compound, symmetry, lab value, method, remark, result
triclinic AgSnF6, P-1, "a = 5.204, b = 5.253, c = 5.632 Å (powder, on the paper's own axes)", DFT-PBEsol, doubtful, lattice constant a 5.273 Å; lattice constant b 5.409 Å
orthorhombic TiTa2Ru, Immm, -, PET-MAD-S 1.6 (machine-learned potential), -, formation energy -0.34 eV/atom
tetragonal cobalt monoaluminide, P4/mmm, -, DFT-r2SCAN, -, volume 11.3 Å³/atom
orthorhombic Hg2Mg3S2Te3, Imm2, -, DFT-r2SCAN, -, formation energy -0.85 eV/atom